Calculated properties

As measured, unstrained AlAs (zincblende, F-43m) has a thermal conductivity of 0.8 W/(cm K), or 80 W/(m K). Within PBEsol, zinc-blende AlAs in F-43m (-2.4% uniaxial strain along [110]) is found to have a lowest optical-branch frequency at the BZ center (negative for an imaginary mode) of 355.9 cm⁻¹, a mean κ_lat (T = 300 K) of 70.57 W/mK and a mean κ_lat of the monoisotopic crystal at T = 300 K of 70.57 W/mK.

Within PBEsol, BeZn3S4 in P-43m is found to have a static εr of 8.6.

Within PET-OMAD-S (machine-learned potential), Hg2SeTe in R3m (remark: without LO-TO splitting) is found to have a maximum zone-center phonon frequency (no LO-TO splitting) of 159 cm⁻¹.

wurtzite AlN in P63mc (-1% biaxial strain in the (0001) plane) was studied in LAK, where its average electron effective mass equals 0.32 mₑ.

SrB2 in P6/mmm was studied in PBEsol, where its E_f equals 0.13 eV/atom.

BaSe3 in P-421m was studied in PBEsol, where its θD from the mean sound velocity equals 221.4 K.

Within PBE, Ga2InP3 in P3m1 is found to have a calculated energy gap of 0.77 eV.

SrI2 in Fm-3m was studied in PBEsol (remark: without LO-TO splitting), where its maximum zone-center phonon frequency (no LO-TO splitting) equals 88 cm⁻¹.

InAl3As4 in P-43m was studied in LDA (remark: doubtful: it includes the strain energy of another functional's geometry), where its E_f equals -0.40 eV/atom.

Within revPBE, SrAlGeH in P3m1 is found to have an E_f of -0.55 eV/atom.

Ti3CN in R3m was studied in PET-OMat-S (machine-learned potential), where its lowest optical-branch frequency at the BZ center (negative for an imaginary mode) equals 154.1 cm⁻¹.

Within PBEsol, ZrVC2 in R-3m is found to have an E_f of -0.63 eV/atom.

As measured, YPb3 (Pm-3m) has a volume of 28.05 Å³/atom (diffraction). Within LDA, YPb3 in Pm-3m is found to have a V/N of 26.8 A^3/atom.

When Li (Im-3m) is measured, the longitudinal speed of sound is 6000 m/s and the transverse speed of sound is 2820 m/s (at 12 MHz). When Li (bcc, Im-3m) is measured, the Poisson's ratio is 0.362 (298 K, annealed). hexagonal close-packed Li was studied in r2SCAN, where its ρ0λ averaged over transport directions equals 9.769 10⁻¹⁶ Ω m², its product of resistivity and electron mean free path in the ab plane equals 9.609 10⁻¹⁶ Ω m², its ρ0 × λ (∥ c) equals 10.11 10⁻¹⁶ Ω m², its Poisson's ratio νH in the Hill approximation equals 0.316, its aggregate compressional wave velocity VP equals 6.072 km s⁻¹ and its polycrystalline shear wave velocity equals 3.150 km s⁻¹.

Within PBE, WSiAs in P4/nmm is found to have a lowest optical-branch frequency at the BZ center (negative for an imaginary mode) of 111.4 cm⁻¹.

SnSi7 in P-43m was studied in PET-OMAD-S (machine-learned potential), where its E_f equals 0.07 eV/atom.